First-principles data

MACE-MPA-0 (machine-learned potential) predicts that NiCo2PtGe2 (space group Pmm2) has a mean atomic volume of 13.2 Å³ per atom.
Experiment gives CaF2 (Fm-3m) a volume of 13.59 Å³/atom (diffraction). LDA gives CaF2 (space group P42/mnm) a mean atomic volume of 15.2 Å³ per atom.
MACE-MPA-0 (machine-learned potential) predicts that ZnNi4La2Ge3 (space group P-4m2) has a lowest zone-center optical phonon frequency (negative if imaginary) of 61.44 cm-1.
MS1 predicts that NbTiN2 (space group I4_1/amd) has a mean atomic volume of 10.1 Å³ per atom.
PBEsol gives CuRuLa2C (space group P4/mmm) a D(E) averaged from about 0.2 eV below to about 0.2 eV above EF of 0.539 states/eV per atom, a Hill-averaged shear modulus GH of 37.21 GPa, a Hill-averaged Young's modulus of 99.24 GPa, an elastic constant C11 of 177.3 GPa, an elastic constant C12 of 38.73 GPa and an elastic constant C13 of 36.72 GPa.
PET-MAD-S 1.6 (machine-learned potential) gives ordered Mg0.75Zn0.25O (space group Cmmm) (at 2 GPa) a lattice thermal conductivity at room temperature, averaged over x, y and z of 19.22 W/(m·K) and an average lattice thermal conductivity of the isotopically pure crystal at room temperature of 20.14 W/(m·K).
HISS gives ordered Cd0.25Hg0.75Se0.25Te0.75 (space group R3m) a calculated band gap of 0.56 eV.
r2SCAN predicts that Zn3Mg3S2Te2Se2 (space group Cm) has a formation energy from the elements of -1.03 eV per atom.
r2SCAN predicts that ordered BaZn0.75Hg0.25As (space group P1) (on the lattice of Ca4Zn3HgAs4) has a lowest zone-center optical phonon frequency (negative if imaginary) of 39.39 cm-1.
r2SCAN gives YSc2InN4 (space group Pmm2) a hole effective mass (harmonic mean over directions) of 0.409 m_e.
HSE06+D3 gives H4SnNCl3 (space group R3) (at 3 GPa) a volume strain εV of -15.61 %.
HISS gives Ge5SnS4Se2 (space group P-3m1) a mean atomic volume of 21.6 Å³ per atom.
As measured, NbBiO4 (phase not stated) has a band gap of 2.6 eV. HSE06 gives NbBiO4 (space group P2/c) a calculated band gap of 3.34 eV.
r2SCAN predicts that CdMg2O3 (space group Immm) has a mean atomic volume of 10.7 Å³ per atom.
r2SCAN predicts that KGeNO (space group Pmmn) (remark: without LO-TO splitting) has a maximum zone-center phonon frequency (no LO-TO splitting) of 701 cm-1.
HSE06 predicts that SnCuLu (space group P6_3/mmc) has a lowest zone-center optical phonon frequency (negative if imaginary) of -104.9 cm-1.
r2SCAN gives ordered Sn0.5Si0.5O2 (space group I-4) (at 5 GPa) a mean atomic volume of 13.8 Å³ per atom.
PET-OMAD-S (machine-learned potential) predicts that AlTiC2 (space group P4/mmm) has a Hill-averaged shear modulus GH of 83.15 GPa, a Hill-averaged Young's modulus of 225.0 GPa, an elastic constant C11 of 403.0 GPa, an elastic constant C12 of 208.2 GPa, an elastic constant C13 of 166.3 GPa and an elastic constant C33 of 410.4 GPa.
In experiments on Co2LaP2 (I4/mmm), the highest zone-centre phonon is 347.6 cm⁻¹ (single crystal, Raman). r2SCAN predicts that ThCr2Si2-type Co2LaP2 (remark: without LO-TO splitting) has a maximum zone-center phonon frequency (no LO-TO splitting) of 374 cm-1.
PET-MAD-S 1.6 (machine-learned potential) gives Al2GaZn2 (space group I4/mmm) a K0 of 66 GPa.
HSE06 predicts that Cd2Be3STe4 (space group Cm) has a mean atomic volume of 25.0 Å³ per atom.
HSE06 gives AlIn2As3 (space group Cm) (on the lattice of In2AlSb3) a D(E) averaged from about 0.2 eV below to about 0.2 eV above EF of 0.247 states/eV per atom.
PBEsol predicts that SnIn2Ag (space group P4mm) has a formation energy from the elements of 0.00 eV per atom.
r2SCAN gives W2GaCuO6 (space group R3) (+1.6% biaxial strain in the (0001) plane, other dimensions held) (remark: without LO-TO splitting) a maximum zone-center phonon frequency (no LO-TO splitting) of 633 cm-1.